DFT results

Zr$_{4}$O (space group #148) by DFT-r2SCAN -> density 6.61 g/cc, signed distance to the hull of all other phases (positive above) 0 meV/atom, cohesive energy (E$_{coh}$) 6.33 eV/atom, total DOS at the Fermi energy 0.34 per eV per atom
KAgZrS3 (space group Cmcm) by r2SCAN+rVV10 -> calculated direct band gap 1.10 eV
Pd$_{6}$Ag$_{3}$Ge (space group #11) by DFT-r2SCAN -> density 10.98 g/cc, signed distance to the hull of all other phases (positive above) 19 meV/atom, cohesive energy (E$_{coh}$) 3.91 eV/atom, total DOS at the Fermi energy 0.38 per eV per atom
Sc$_{4}$C$_{2}$S (space group #166) by r2SCAN+rVV10 -> weighted surface energy of the Wulff shape 1.25 J m-2, equilibrium morphology flatness 1.287, elongation ratio of the Wulff shape 1, formation energy E$_{f}$ of 5 nm NPs -0.980 eV/atom
La3Sb2S (space group P-3m1) by r2SCAN+rVV10 -> surface energy of the most stable facet and termination 0.67 J m-2, Φ (lowest-energy face, lowest-energy termination) 3.22 eV
LaPr$_{3}$Co$_{8}$Sb$_{8}$ (0 0 1) surface (space group #123) by DFT-r2SCAN -> H adsorption energy (r2SCAN) -0.16 eV, S adsorption energy (r2SCAN) -1.61 eV, E$_{ads}$(H) − E$_{ads}$(S) (r2SCAN) 1.45 eV
zinc-blende AlP (1 1 0) surface by the study of adsorption in HSE06+D4 (starting from r2SCAN's structures) -> oxygen adsorption energy E$_{ads}$ at the HSE06-D4 level 0.31 eV, sulfur adsorption energy E$_{ads}$ at the HSE06-D4 level -0.27 eV, HSE06+D4 adsorption energy difference (O minus S) 0.58 eV
Sr$_{12}$Lu$_{23}$InO$_{48}$ (space group #8) by DFT-HSE06 -> bandgap calculated with spin–orbit coupling (SOC) 4.74 eV
Sc$_{4}$S$_{5}$ (3 1 0) surface (space group #87) by DFT-r2SCAN -> surface formation energy 0.65 J m-2
La4Ir2Br (space group R-3m) by r2SCAN+rVV10 -> heat of formation -1.03 eV/atom
La$_{4}$P$_{2}$I$_{3}$ (space group #164) by r2SCAN+D4 -> cell volume per atom 33.7 Å³/atom
pyroxene-type BiGaO$_{3}$ (0 0 1) surface by DFT-r2SCAN -> surface formation energy 0.66 J m-2
BiBO$_{3}$ (space group #14) by HSE06+D3 -> heat of formation -1.90 eV/atom
TaB (space group Cmcm), (111) surface by DFT-r2SCAN -> WF 4.33 eV [lab value: TaB (Cmcm): work function = 2.89 eV]
Bi$_{6}$MoO$_{12}$ (space group #148) by DFT-r2SCAN -> lowest antisite pair formation energy 0.69 eV
YCu$_{9}$Sn$_{2}$ (0 0 1) surface (space group #127) by DFT-r2SCAN -> ΔE$_{ads}$ of undissociated CO$_{2}$ at the r²SCAN level -0.32 eV
Co3O4 (space group Fd-3m) by DFT-r2SCAN -> total magnetic moment per atom 0.00 μ_B/atom
Sr2VCl6 (space group P21/c) by DFT-r2SCAN -> density 3.20 g/cc, signed distance to the hull of all other phases (positive above) 2 meV/atom, cohesive energy (E$_{coh}$) 4.26 eV/atom
HgGa$_{4}$Sb$_{4}$Te (space group #160) by DFT-r2SCAN -> lowest antisite pair formation energy 0.10 eV
Hg$_{3}$VO$_{2}$F$_{6}$ (space group #166) by r2SCAN+rVV10 (remark: the magnetic order is undecided) -> total magnetic moment per atom 0.08 μ_B/atom
CsDyCdTe3 (space group Cmcm), (010) surface by r2SCAN+rVV10 -> surface formation energy 0.28 J m-2
MgTa2N3 (space group P63/mcm) by DFT-r2SCAN -> total magnetic moment per atom 0.00 μ_B/atom
half-Heusler MnPtSn by DFT-r2SCAN -> heat of formation -0.55 eV/atom
GaAl$_{7}$Si$_{16}$O$_{40}$(O$_{2}$)$_{4}$ (space group #1) by DFT-HSE06 -> calculated band gap 5.58 eV
Heusler Co$_{2}$TiSn by DFT-r2SCAN -> maximum on-site magnetic moment 1.26 Bohr magnetons, μ_0M_s 0.42 T, absolute spin polarisation at the Fermi level 100 %, ferromagnetic stabilization energy relative to the lowest competing magnetic order 122 meV per magnetic atom [lab value: ordered moment = 1.03 μB (for Co, Moment per Co), saturation moment per atom = 0.4925 μB (L2_1 Heusler, 5 K, SQUID magnetometry)]
Zr2Co2Pb (space group P4/mbm) by DFT-r2SCAN -> heat of formation -0.26 eV/atom
K$_{3}$GaSe$_{3}$ (space group #14) by DFT-r2SCAN -> density 3.21 g/cc, signed distance to the hull of all other phases (positive above) -19 meV/atom, cohesive energy (E$_{coh}$) 3.13 eV/atom
TlCa3N (space group Pm-3m) by DFT-PBEsol -> density 4.85 g/cc, signed distance to the hull of all other phases (positive above) 29 meV/atom, total DOS at the Fermi energy 0.63 per eV per atom
HfNbNi$_{6}$ (0 0 1) surface (space group #25), slab: large by RPBE -> E$_{ads}$(H) from RPBE -0.61 eV, E$_{ads}$(S) from RPBE -2.126 eV, RPBE adsorption energy difference E$_{ads}$(H) − E$_{ads}$(S) 1.52 eV
TlCu2TaS4 (space group Ama2) by DFT-r2SCAN (remark: no self-trapped carrier was found) -> stabilisation energy of the self-trapped hole relative to the delocalised hole 0.00 eV
Ag$_{24}$RuP$_{7}$Te$_{32}$ (space group #8) by r2SCAN+rVV10 -> total magnetic moment per atom 0.00 μ_B/atom
K$_{4}$CdV$_{5}$O$_{15}$Cl (space group #75) by DFT-r2SCAN -> density 3.01 g/cc, signed distance to the hull of all other phases (positive above) -4 meV/atom, cohesive energy (E$_{coh}$) 5.19 eV/atom